First-principles data

Crystal	Symmetry	System	Theory	Remark	Largest on-site spin moment [μ_B]	experimental value
K2CaNiF6	P4/mmm	-	PBE+U	-	1.840	-
HfTi2VO8	P2	+1.6% biaxial (010) strain at constant perpendicular cell length	HSE06	-	0.784	-
Cr2TiS4	C2/m	-2% uniaxial strain parallel to [001]	HSE06	-	2.747	-
Sr2MnP2O8	C2/m	-	r2SCAN	-	4.540	-
Ba2CrSbO6	Fm-3m	-	r2SCAN	-	2.830	-
VIr3B4	P63/m	-	PBE	-	1.460	-
Sr2GdMn3O8	P4/mmm	-	PBE+U	-	6.850	-
SrCa2Fe6As6	C2/m	-	PBE	-	0.000	-
RbCuMnF6	P-1	-	r2SCAN	-	3.740	-
Ba3Ru2MnO9	P63/mmc	-	PBE+U	-	4.480	-
Mo3Mn2FeB	Fd-3m	-	PBE	-	0.980	-
K3V2SbO6	C2/m	-	r2SCAN	-	2.510	-
Rb3CrF6	I4/mmm	-	RPBE	-	2.811	-
Bi2FeAlO6	R3	+1.5% biaxial (0001) strain at constant perpendicular cell length	LDA	-	4.083	-
Ba2TiRuO6	Fm-3m	-	HSE06	-	1.169	-
MoZrCrN3	P3m1	-	HSE06	not the ground state	2.438	-
FePt3Ni2	Pmmm	-	PBE	-	3.005	-
PbMnI4	R-3m	at the lattice parameters of PbCdI4	HSE06	-	4.553	-
CrPCl	-	two-dimensional (2D) nanosheet, uniaxial strain of +1% in the sheet plane, transverse to the shortest primitive vector	HSEsol	-	2.865	-
Sr6V3MnO14	Amm2	-	r2SCAN	-	3.650	-
EuFe12Co	Fm-3c	-	PBE+U	-	6.740	-
VFePd3Ni3	P-4m2	-	PBEsol	-	3.109	-
DyBi2O4Br	P4/mmm	-	PBEsol	-	4.904	-
rhodochrosite (MnCO3)	R-3c	-	LAK	-	4.577	ordered moment = 5 μB (calcite, for Mn)
MoV3O8	C2/m	-	PBEsol	doubtful: two programs disagree under PBEsol	0.910	-
LiMn2O3F	Pnma	-	r2SCAN	-	3.810	-
chromite (FeCr2O4)	-	-	AM05	-	3.322	-
MnTiO3	R3c	-	PBE	not the ground state	4.422	ordered moment = 3.9 μB (for Mn, 2 K, neutron diffraction)
V6Pt7Ga8Al8	Fm-3m	-	PBE	-	1.360	-
AgCrO2	C2/m	-	LDA+U	-	2.862	-
Rb2V8O17	C2/m	-	PBE+U	-	1.250	-
MnBi2S4	-	sheet	r2SCAN	-	4.301	-